Computed values

PbSn₄Se₅ in C2/m, ε_biax = -1.2% in the (001) plane by r²SCAN → ΔE vs. the undeformed cell 2.709 meV per atom, direction-averaged in-plane stress σip (positive for tension) -1.283 GPa
corundum-type gallium sesquioxide, ε_biax = +2.4% in the (101̄0) plane by r²SCAN → volume 10.0 A^3/atom; vs measured: unstrained Ga2O3 (C2/m): volume 10.44 Å³/atom (273 K, diffraction)
NiMo in Pm3̄m by HSE12 → calculated band gap Eg 0.00 eV
Sr₅Ge₃O₈ in I4mm by HSE06 → calculated lowest direct bandgap 2.527 eV, median optical excitation energy 6.956 eV
half-Heusler NbIrGe by MN15-L → calculated band gap Eg 0.80 eV
Si5C3 in P-4m2, at 1.5 GPa by non-SCC DFTB (tight binding) → volume 13.7 A^3/atom
In3Al2PSb4 in Cm by PBEsol → calculated band gap Eg 0.18 eV
C2N2S2Se in Pnma, at 1 GPa by HSE06+D3(BJ) → average electron effective mass 0.73 m_0
Ta₈In in I4/mmm by r²SCAN+rVV10 → volume 18.2 A^3/atom
InTe in Pm-3m by HSE06 (remark: doubtful: it includes the strain energy of another functional's geometry) → formation energy per atom -0.09 eV per atom; vs measured: InTe (I4/mcm): formation enthalpy -71.2 kJ/mol (298.15 K, direct synthesis in a calorimetric bomb)
Hf₄ZrN₄ in I4/m, ε_biax = -1% in the (001) plane by r²SCAN → lattice parameter a 7.129 Å, lattice constant c 4.549 Å, density 12.37 g/cm3, average nearest-neighbor distance 2.201 Å, minimum first-shell coordination distance d_min of Hf 2.188 Å, longest Hf–X distance (X = first-shell neighbor) 2.275 Å
BaBiSbO₆ in P312 by SevenNet-0 (machine-learned potential) (remark: without LO-TO splitting) → highest Γ-point phonon frequency 581 cm⁻¹
Sr4ZnO5 in I4 by r²SCAN → formation energy per atom -2.63 eV per atom
BaSrMg₅Cu₅ in Pmmm by r²SCAN → density 4.293 g/cm3, average nearest-neighbor distance 2.789 Å, lattice parameter a 4.304 Å, cell length b 6.039 Å, lattice constant c 9.884 Å, avg. 1NN shell distance (Cu site) 2.711 Å
Cs2KRbMg2Cd2Sb4 in Fmm2, -1.2% uniaxial strain along [100] by PBEsol → ΔE vs. the undeformed cell 0.701 meV per atom, σ (uniaxial, tension positive) -0.554 GPa
In₃Al₄P₄As₃ in R3m by r²SCAN → formation energy per atom -0.52 eV per atom
Ti₂AlSi₂ in Immm by MACE-MPA-0 (machine-learned potential) → formation energy per atom -0.56 eV per atom
PdPtNi₆ in P6̄m2, AFM, alternating (0001) planes by r²SCAN → total magnetic moment per atom 0.11 μB/atom
ordered BaSn₀.₅Ge₀.₅O₃ in P4/mmm by PBEsol → Voigt–Reuss–Hill shear modulus 105.2 GPa, E_Hill 257.2 GPa, elastic constant C11 280.1 GPa, elastic constant C12 93.39 GPa, elastic constant C13 92.29 GPa
Na₂MnTeO₆ in R3, AFM, alternating (101̄1) planes by PBEsol → volume 12.0 A^3/atom
TiW2CrN4 in P3m1, P3m1 order with 9% unlike pairs by v2-sregTM → electronic density of states near the Fermi level (within about 0.4 eV) 0.554 states/eV per atom
KRhS₂ in R3m by BEEF-vdW (remark: without LO-TO splitting) → highest Γ-point phonon frequency 306 cm⁻¹
CaIn₂Sb in P4/mmm, with the lattice vectors of CaIn₂Bi by PET-MAD-S 1.6 (machine-learned potential) → Voigt–Reuss–Hill shear modulus 15.14 GPa, E_Hill 39.61 GPa, elastic constant C11 64.04 GPa, elastic constant C12 28.61 GPa, elastic constant C13 20.95 GPa, elastic constant C33 46.70 GPa
Mo₅Ni₂ in C2/m, 6 GPa by HISS → electronic density of states near the Fermi level (within about 0.2 eV) 0.487 states/eV per atom
CdPbF₆ in R3̄ by r²SCAN+D3(BJ) → volume 11.9 A^3/atom
ordered Cd₀.₂₅Zn₀.₅Hg₀.₂₅Se₀.₇₅Te₀.₂₅ in Cc by PET-OMat-S (machine-learned potential) → volume 28.4 A^3/atom
ilmenite nickel titanium trioxide in R3̄, +1% [0001] uniaxial strain by rigid-ion Morse (force field) → volume 10.5 A^3/atom; vs measured: unstrained NiTiO3 (R-3): volume 10.08 Å³/atom (diffraction)
Ta₄HfW₅ in P4/mmm by PET-OMat-S (machine-learned potential) → frequency of the lowest Γ-point optical mode (negative values denote imaginary frequencies) 36.67 cm⁻¹
BaTi2O5 in Pnma, -0.8% uniaxial strain along [010] by B1WC → calculated band gap Eg 4.31 eV; vs measured: BaTi2O5 (C2): optical gap 3.4 eV (roughly, at an unstated temperature, from the optical absorption edge, on a single crystal)
CsNaO8BrCl in R3m by GW (G0W0@PBEsol) → calculated lowest direct bandgap 7.514 eV, median optical excitation energy 15.66 eV
hafnium(IV) selenide in Pa3̄ by optPBE-vdW → volume 24.3 A^3/atom
B₅PAs₃Sb in R3m by GFN1-xTB (tight binding) → average electron effective mass 0.38 m_0